First-principles data

| crystal | space group | case | functional | remark | result | experimental value |
|---|---|---|---|---|---|---|
| V3CoP4O16 | Pm | - | PBE+U | - | largest local spin magnetic moment μ_spin 2.760 Bohr magnetons | - |
| HfZrGe2O8 | #119 | - | HSE | - | theoretical minimum direct band gap 6.238 eV | - |
| KLaSn2O6 | #123 | (001)-plane biaxial strain: +0.8% | r²SCAN | - | theoretical energy gap 2.13 eV | - |
| Fe5Mo3 | Im-3m | +3.6% biaxial strain in the (111) plane | PW91 | - | magnetization M 1.20 μB per atom | - |
| Ru4GeSn3 | #146 | - | SevenNet-l3i5 (machine-learned potential) | - | elastic stiffness coefficient c44 27.90 GPa | - |
| ZrTiN2 | #10 | uniaxial strain ε = +1.2% along [001] | GGA-PBEsol | - | theoretical energy gap 0.00 eV | - |
| BaMn2P2 | #164 | - | GGA-PBEsol | - | theoretical energy gap 0.00 eV | - |
| YZnNi4 | #65 | - | GGA-PBE | - | atomic volume 14.1 Å³/atom | - |
| Ga2AlBAs4 | P3m1 | - | PET-OMAD-S (machine-learned potential) | - | elastic stiffness coefficient c44 36.87 GPa | - |
| Ag5NiSn2 | #25 | [001]–[010] shear strain: +6.75% | GGA-PBEsol | - | density of electronic states g(E) within roughly 0.2 eV on either side of the Fermi level 0.356 states/eV per atom; E(ε) − E(0) 5.484 meV/atom; τ 1.515 GPa | - |
| PtNiGeSi | #6 | under 10 GPa pressure | GGA-PBE | - | density of electronic states g(E) within roughly 0.2 eV on either side of the Fermi level 0.338 states/eV per atom | - |
| LiGaMo2O8 | #2 | - | r²SCAN | doubtful: two programs disagree under PBEsol | c 7.309 Å | a = 6.723, b = 7.098, c = 7.258 Å (single crystal, 293 K, single-crystal diffraction, on the paper's own axes) |